Simulation summary

A two-dimensional (2D) nanosheet of ordered GeAs0.5P0.5 was studied in PBE, where its unit-cell parameter a equals 3.735 angstrom, its lattice constant b equals 21.83 angstrom, its mean NN distance equals 2.415 angstrom, its thickness t measured between outermost atomic centres equals 5.039 angstrom, its d_min(As–first shell) equals 2.467 angstrom and its longest As–neighbour distance in the first coordination sphere equals 2.506 angstrom.
Ge5SiP6 in Cm (-1.2% uniaxial strain along [100]) was studied in PBE+D3(BJ), where its unit-cell parameter a equals 14.29 angstrom, its lattice constant b equals 3.669 angstrom, its unit-cell edge length c equals 8.966 angstrom, its ρ equals 4.110 g cm⁻³, its mean NN distance equals 2.344 angstrom and its d_min(Ge–first shell) equals 2.357 angstrom.
Within LDA, Ba2SrCaTi4O12 in I4/mmm (+1% biaxial strain in the (110) plane) is found to have a unit-cell parameter a of 5.501 angstrom, a unit-cell edge length c of 15.67 angstrom, a ρ of 5.505 g cm⁻³, a mean NN distance of 2.093 angstrom, a d_min(Ti–first shell) of 1.908 angstrom and a longest Ti–neighbour distance in the first coordination sphere of 2.009 angstrom.
Fe2NiTm in P6_3/mmc was studied in PBE, where its unit-cell parameter a equals 4.967 angstrom and its unit-cell edge length c equals 16.56 angstrom.
GeSiN2O in Cm (+1.5% uniaxial strain along [100]) was studied in PBEsol, where its unit-cell parameter a equals 5.731 angstrom, its lattice constant b equals 9.104 angstrom, its unit-cell edge length c equals 5.002 angstrom, its ρ equals 3.684 g cm⁻³, its mean NN distance equals 1.722 angstrom and its d_min(N–first shell) equals 1.724 angstrom.
Within PBE+U, FeGe4Ni7O16 in P-1 is found to have a unit-cell parameter a of 4.967 angstrom, a lattice constant b of 6.033 angstrom and a unit-cell edge length c of 10.36 angstrom.
Within PBE, wurtzite gallium phosphide ((0001) in-plane biaxial strain of -0.5%) is found to have a unit-cell parameter a of 3.864 angstrom, a unit-cell edge length c of 6.409 angstrom, a ρ of 4.036 g cm⁻³, a mean NN distance of 2.374 angstrom, a d_min(Ga–first shell) of 2.374 angstrom and a longest Ga–neighbour distance in the first coordination sphere of 2.392 angstrom. Experimentally, GaP (P63mc) has a = 3.842, c = 6.335 Å (nanostructure, synchrotron X-ray diffraction). Experimentally, unstrained GaP (F-43m) has a density of 4.13 g/cm³ (theoretical density).
ordered Hf0.5Ti0.5O2 in I-4m2 (pressure: 20 GPa) was studied in LDA, where its unit-cell parameter a equals 3.800 angstrom, its unit-cell edge length c equals 9.340 angstrom, its ρ equals 7.149 g cm⁻³, its mean NN distance equals 1.913 angstrom, its d_min(O–first shell) equals 1.897 angstrom and its longest O–neighbour distance in the first coordination sphere equals 2.077 angstrom. As measured, Hf0.5Ti0.5O2 (Pbcn) at ambient pressure has a density of 7.21 g/cm³.
Au6Ge2K4Ni in R-3m was studied in PBE, where its unit-cell parameter a equals 6.644 angstrom and its unit-cell edge length c equals 26.90 angstrom.
Within r²SCAN, ordered GaTe0.5S0.5 in Fmmm is found to have a unit-cell parameter a of 6.452 angstrom, a lattice constant b of 11.08 angstrom, a unit-cell edge length c of 11.43 angstrom, a ρ of 4.862 g cm⁻³, a mean NN distance of 2.616 angstrom and a d_min(S–first shell) of 2.299 angstrom.
Within r²SCAN, luzonite Ga0.75Al0.25As in P-43m (pressure: 4 GPa) is found to have a unit-cell parameter a of 5.579 angstrom, a ρ of 5.125 g cm⁻³, a mean NN distance of 2.415 angstrom, a d_min(Ga–first shell) of 2.416 angstrom, a longest Ga–neighbour distance in the first coordination sphere of 2.416 angstrom and a volumetric strain of -4.759 %.
NbScSn4 in I422 ((110) in-plane biaxial strain of +0.75%) was studied in PBEsol, where its unit-cell parameter a equals 7.022 angstrom, its unit-cell edge length c equals 5.633 angstrom, its ρ equals 7.327 g cm⁻³, its mean NN distance equals 2.923 angstrom, its d_min(Sn–first shell) equals 2.967 angstrom and its longest Sn–neighbour distance in the first coordination sphere equals 3.733 angstrom.